Hf1 Pt6 Si6 in P6/mmm | DFT (LDA) (remark: doubtful) | density of states N(E) averaged over approximately EF ± 0.4 eV 0.467 states/eV per atom
O5 Sn1 W1 in Pm, -1.6% isotropic strain within the (001) plane | DFT-r2SCAN | strain energy per atom 6.085 meV atom⁻¹ | average in-plane stress (σxx + σyy)/2 (tensile > 0) -4.681 GPa
B2 AlCo | vdW-DF-cx | incompressibility 181 GPa; vs experimental value: bulk modulus 162 GPa
Ag1 In1 O1 in F-43m, same cell size and shape as NaAgO | DFT (LDA) | calculated bandgap 0.00 eV
As3 Ga2 In1 in Imm2 | PET-MAD-S 1.6 (machine-learned potential) | ΔEf -0.41 eV/atom
Bi1 K1 O6 Zr2 in C2/m, +1.5% isotropic strain within the (010) plane | DFT-PBE | longest center-to-vertex distance in the O coordination polyhedron 2.108 Å | strain perpendicular to the (010) plane -1.026 %
Cl5 O4 Re2 in P1, +0.75% isotropic strain within the (001) plane | DFT-PBEsol | net magnetic moment μ 0.09 μB/atom
C1 Ge1 Si2 in R3m, +1.6% isotropic strain within the (0001) plane | DFT-PBE | cell parameter a 3.503 Å | density 3.718 g/cm^3 | average nearest-neighbor distance ⟨dNN⟩ 2.053 Å | shortest center-to-vertex distance in the Si coordination polyhedron 1.914 Å | longest center-to-vertex distance in the Si coordination polyhedron 2.093 Å
Hf1 N6 Ti2 Zr3 in Cm, -1% isotropic strain within the (001) plane | DFT-PBEsol | density of states N(E) averaged over approximately EF ± 0.4 eV 0.367 states/eV per atom | strain energy per atom 3.829 meV atom⁻¹ | average in-plane stress (σxx + σyy)/2 (tensile > 0) -5.704 GPa
O6 Si2 Sn1 in C2, under biaxial strain of +1.6% in the (001) plane, other dimensions fixed | DFT-PBE | calculated direct band gap 3.609 eV
anatase-type tin(IV) oxide in I4_1/amd | DFT-PBE (remark: without LO-TO splitting) | highest Γ-point phonon frequency 698 cm⁻¹; vs experimental value: SnO2 (rutile, P42/mnm): highest zone-centre phonon 782 cm⁻¹ (single crystal, B2g)
Cu1 H2 Na1 S2 in Pccm, +1% isotropic strain within the (010) plane | DFT-r2SCAN | V/N 16.5 Å³ per atom
Sr2MgWO6 in Fm-3m | MACE-MPA-0 (machine-learned potential) | polycrystalline shear modulus in the Voigt-Reuss-Hill approximation 79.01 GPa | Hill-averaged Young's modulus 196.8 GPa | elastic modulus C11 224.6 GPa | elastic modulus C12 80.82 GPa | elastic modulus C44 84.13 GPa
Fe1 Mg1 Te2 in P-4m2 | DFT-PBEsol (remark: not the ground state) | net magnetic moment μ 0.99 μB/atom
O4 Sn3 Zn1, 2D slab, +1.5% equibiaxial in-plane strain | r²SCAN+rVV10 (remark: doubtful) | EA 2.70 eV
Ag1 I4 Sc1 in P2/m | PBE+D3(BJ) | wavenumber of the lowest-lying optical phonon at the Brillouin zone centre (negative if imaginary) 24.52 cm⁻¹